Co2HfSi2 (space group I4/mmm) by BLYP => atomic volume 13.9 Å^3/atom
hexagonal close-packed Ti, uniaxial strain ∥ [11-20]: -0.5% by hybrid DFT (HSE06) => atomic volume 17.2 Å^3/atom [experiment: unstrained Ti (P63/mmc): volume = 17.66 Å³/atom (diffraction)]
Cd2ZnSe2Te (space group Imm2) by DFT (r2SCAN) => atomic volume 28.7 Å^3/atom
ZrGeO4 (space group Cmmm), +1.5% biaxial strain in the (001) plane by DFT (r2SCAN) => atomic volume 11.3 Å^3/atom [experiment: unstrained ZrGeO4 (I41/a): volume = 10.41 Å³/atom (diffraction)]